* K<sub>2</sub>MgH<sub>4</sub> (I4/mmm, no. 139): PBE E<sub>form</sub> -0.26 eV/atom
* NaLiLa<sub>2</sub>O<sub>4</sub> (I-4m2, no. 119): r²SCAN E<sub>form</sub> -2.89 eV/atom
* Lu<sub>2</sub>Hf<sub>3</sub>O<sub>9</sub> (P1, no. 1): PBE E<sub>form</sub> -3.45 eV/atom
* cesium chromium trichloride (C2/c, no. 15): PBE E<sub>form</sub> -1.46 eV/atom
* FeCrBr<sub>4</sub> (P2<sub>1</sub>2<sub>1</sub>2, no. 18): r2SCAN+U+rVV10 E<sub>form</sub> -0.86 eV/atom
* K<sub>2</sub>Te<sub>7</sub> (R-3c, no. 167): r2SCAN+rVV10 E<sub>form</sub> -0.43 eV/atom
* ZrPtC (F-43m, no. 216): r²SCAN E<sub>form</sub> 0.39 eV/atom
* Cs<sub>2</sub>BiAuF<sub>6</sub> (Fm-3m, no. 225): r2SCAN+rVV10 E<sub>form</sub> -2.31 eV/atom
* Rb<sub>4</sub>CdBr<sub>6</sub> (R-3c, no. 167): r2SCAN+rVV10 E<sub>form</sub> -1.76 eV/atom [lab value: formation enthalpy -1920 kJ/mol (by solution calorimetry)]
* Ti<sub>6</sub>Co<sub>8</sub>Ge<sub>3</sub>Si<sub>3</sub> (P3m1, no. 156): r²SCAN E<sub>form</sub> -0.60 eV/atom
* Ba<sub>3</sub>PtC<sub>2</sub> (R-3, no. 148): HSE06 E<sub>form</sub> -0.20 eV/atom
* Tl<sub>5</sub>S<sub>2</sub>Br (P3m1, no. 156): r2SCAN+rVV10 E<sub>form</sub> -0.50 eV/atom